Computed values

La2Zn4Al3Si in C222, substitutional Ga on the Zn site (site 2 of 3), 1 in 12 by r2SCAN -> D(E) averaged from about 0.4 eV below to about 0.4 eV above EF 0.254 states/eV per atom
In2Ga2N3As in R3m, (11-20) slab, 3.5 Å film by PBEsol -> E_vac − E_CBM 3.9 eV
D019 WIr3 by PET-OMat-S (machine-learned potential) -> average volume per atom 15 Å3/atom [expt.: volume = 14.35 Å³/atom (diffraction)]
CuV2F12, nanosheet by HISS -> E_vac − E_CBM 6.5 eV
CrMo2CN2 in P-6m2 by optB88-vdW -> D(E) averaged from about 0.4 eV below to about 0.4 eV above EF 0.606 states/eV per atom
NbVRu2 in P4/mmm by PBEsol -> lowest q = 0 optical phonon frequency ν_opt (minus sign if imaginary) 121.7 1/cm
Cs5CuAs2 in R-3m, (10-10) slab, 8.8 Å film by r2SCAN -> average nearest-neighbor distance ⟨dNN⟩ 3.077 angstrom, slab thickness d between the centres of the outermost atoms 11.10 angstrom, shortest nearest-neighbor distance 2.273 angstrom
Mn3Fe2Co2 in R3m, (11-20) slab, 4.8 Å film by PBEsol (remark: doubtful) -> D(E) averaged from about 0.2 eV below to about 0.2 eV above EF 1.304 states/eV per atom, spin polarization near EF -4.55 %, highest spin magnetic moment among all atomic sites 3.317 μB
Ca6ZnAl in C2/m, neutral missing Ca atom (12-fold site), 32-atom cell by HISS -> D(E) averaged from about 0.4 eV below to about 0.4 eV above EF 0.624 states/eV per atom
TiW2 in I4/mmm, (001) slab, 4.7 Å film by HSE06 -> D(E) averaged from about 0.2 eV below to about 0.2 eV above EF 0.839 states/eV per atom
Hf2Ni4ZnAl in P-3m1, (10-10) slab, 3.5 Å film by PBEsol (remark: doubtful) -> D(E) averaged from about 0.2 eV below to about 0.2 eV above EF 0.894 states/eV per atom
TaPd3 in P21/m, substitutional Ni on the Pd site (site 4 of 4), 1 in 24 by r2SCAN -> D(E) averaged from about 0.4 eV below to about 0.4 eV above EF 0.411 states/eV per atom
beta-HgS in F-43m, Ag substituting for Hg, 1 in 27 by r2SCAN+D3(BJ) -> calculated occupied-unoccupied gap 0.000 eV
NiCu5Al6 in Cmmm, (010) slab, 6.2 Å film by HSE12s -> work function 4.7 eV
Mg3CdZn4S8 in P3m1, Li substituting for Mg (site 1 of 3), 1 in 9 by r2SCAN+D4 -> calculated largest spacing between adjacent energy levels near the Fermi level 2.547 eV, calculated occupied-unoccupied gap 0.000 eV
Sc2FePt, (110) film, about 11 Å thick, with Co for the outermost Fe by PBEsol -> average nearest-neighbor distance ⟨dNN⟩ 2.636 angstrom, geometric thickness (center to center of the outermost atoms) 9.040 angstrom, nearest-neighbour distance from a substitution site to the rest of the slab 2.482 angstrom